First-principles data

We ran DFT-PBE on monoclinic Cr3Se4 (+1.6% uniaxial deformation along [010]) and found that its volume is 20 Å³/atom.
When InGa3Al2N6 [Cm] (+1% uniaxial strain along [010]) is calculated with DFT (r2SCAN), the volume is 12 Å³/atom.
We ran DFT-PBE on cubic perovskite PbHfO3 and found that its volume is 14 Å³/atom. In experiments on PbHfO3 (Pbam), the volume is 14.12 Å³/atom (diffraction).
We ran DFT-PBEsol on ordered Al0.75Ga0.25Sb [P-43m, no. 215] (-1% equibiaxial strain in (001)) and found that its volume is 29 Å³/atom.
We ran MACE-MPA-0+D3(BJ) (machine-learned potential) on YBiTe3 [R3m] (-0.8% biaxial strain in the (0001) plane) and found that its volume is 33 Å³/atom.
When Tm3GdCo14B6 [P6/mmm, no. 191] is calculated with PBE+U, the volume is 11 Å³/atom.
We ran DFT-PBE on InGa2YN4 [P-42m, no. 111] and found that its volume is 14 Å³/atom.
We ran PBE+D3(BJ) on Bi6Te5Se [P3m1, no. 156] (+2% uniaxial deformation along [1-100]) and found that its volume is 33 Å³/atom.
We ran revPBE on In2ScAlO4 [P-3m1, no. 164] and found that its volume is 14 Å³/atom.
When ordered Mg0.75Zn0.25O [P4/mmm, no. 123] (under 5 GPa pressure) is calculated with PBE+D3, the volume is 9 Å³/atom.
When BaSrHfPbO6 [Pmm2, no. 25] is calculated with DFT-PBEsol, the volume is 15 Å³/atom.
We ran SevenNet-0 (machine-learned potential) on Ca2ScNbO6 [Pmm2] and found that its volume is 14 Å³/atom.
We ran rev-vdW-DF2 on W3NbS5Se3 [P3m1, no. 156] and found that its volume is 19 Å³/atom.
We ran PET-OMat-S (machine-learned potential) on TaSiC2 [P63mc] (P3m1 order with 50% unlike pairs) and found that its volume is 12 Å³/atom.
We ran PET-OMAD-S+D3(BJ) (machine-learned potential) on ordered W0.25Mo0.75S2 [Pmm2, no. 25] (-1% equibiaxial strain in (010)) and found that its volume is 16 Å³/atom.
We ran MACE-MPA-0 (machine-learned potential) on ordered Ba0.5Sr0.5ZrO3 [Amm2, no. 38] and found that its volume is 15 Å³/atom.
We ran PET-OMAD-S (machine-learned potential) on CdZn5O6 [Cm, no. 8] (-1.2% equibiaxial strain in (100)) and found that its volume is 12 Å³/atom.
We ran DFT-PBEsol on Ba2LaCu3O7 [Pmmm] (-1% biaxial strain in the (001) plane) and found that its volume is 13 Å³/atom.
When NbSi5C6 [P3m1] is calculated with DFT-PBEsol, the volume is 11 Å³/atom.
When Ti4CN3 [Cmmm, no. 65] (+1% equibiaxial strain in (100)) is calculated with GFN1-xTB (tight binding), the volume is 9 Å³/atom.
When ordered In0.5Al0.5P0.5As0.5 [P3m1, no. 156] (+1% equibiaxial strain in (0001)) is calculated with DFT (LDA), the volume is 24 Å³/atom.
We ran SevenNet-l3i5 (machine-learned potential) on HfTi3O8 [Cmmm] (+0.5% biaxial strain in the (001) plane) and found that its volume is 11 Å³/atom.
We ran GFN1-xTB (tight binding) on NiSi2 [Fm-3m] (-2.4% uniaxial strain along [001]) and found that its volume is 15 Å³/atom. In the lab, unstrained NiSi2 (Fm-3m) shows a volume of 13.17 Å³/atom (diffraction).
We ran optB88-vdW on ordered BiTeCl0.5I0.5 [P3m1, no. 156] and found that its volume is 37 Å³/atom.
We ran MACE-MPA-0+D3(BJ) (machine-learned potential) on CTi2O6 [C2, no. 5] and found that its volume is 13 Å³/atom.
When KSrCO3F [P-6m2, no. 187] is calculated with PBE+D3(BJ)-ATM, the volume is 16 Å³/atom. Experimentally, KSrCO3F (P-6m2) has a volume of 16.07 Å³/atom (293 K, diffraction).
We ran DFT-PBE on Dy4NiCd [F-43m, no. 216] and found that its volume is 25 Å³/atom.
When Zr2TiNiSi4 [Pm] (-4.5% biaxial strain in the (100) plane) is calculated with DFT-PBE, the volume is 15 Å³/atom.
We ran DFT-PBEsol on ZnSnBi2 [R3m, no. 160] and found that its volume is 34 Å³/atom.
When MnPdPtNi9 [P4mm, no. 99] is calculated with DFT (r2SCAN), the volume is 12 Å³/atom.
We ran DFT-PBEsol on TiNiSi4 [P2/c] (at 2.5 GPa) and found that its volume is 13 Å³/atom.
When CuGaAsCl [I212121] (-0.8% biaxial strain in the (100) plane) is calculated with DFT-PBE, the volume is 23 Å³/atom.